We ran rev-vdW-DF2 on cerussite (lead(II) carbonate) in Pnma, No. 62 and found that its lattice constant a is 6.103 Å, its lattice constant b is 5.210 Å and its lattice constant c is 8.532 Å. In experiments on it, a = 5.19 Å (oP20, on the paper's own axes).
We ran r2SCAN+D4 on Cu₃Mg(OH)₆Cl₂ in P3̄m1, No. 164 and found that its calculated band gap is 1.31 eV.
When B2 GdRh is calculated with RPBE, the longitudinal speed of sound is 3.62 km/s, the transverse speed of sound is 1.70 km/s and the Debye temperature is 205 K. When it is measured, the Debye temperature is 198 K (CsCl type, polycrystal, calorimetric, heat pulse calorimetry).
When potassium trihydrogen selenite in Pbcn, No. 60 is calculated with B3LYP, the volume is 15.0 Å³ per atom.
We ran r2SCAN on filled skutterudite PrRu₄P₁₂ and found that its isotropic Poisson's ratio is 0.237.
We ran HSE06+D3 on TmIn₃ in Pm3̄m, No. 221 and found that its volume is 22.7 Å³ per atom. Measurements on it find a volume of 23.72 Å³/atom (diffraction).
We ran r2SCAN0 on orthorhombic germanium(II) sulfide (cell and ions relaxed in r2SCAN+rVV10) and found that its calculated band gap is 2.49 eV. In the lab, GeS (Pnma) shows a band gap of 1.65 eV (orthorhombic, direct).
We ran optB88-vdW on CsCl-type iron monoaluminide and found that its spin moment of Fe is 0.69 μB. When it is measured, the ordered moment is 0 μB (for Fe).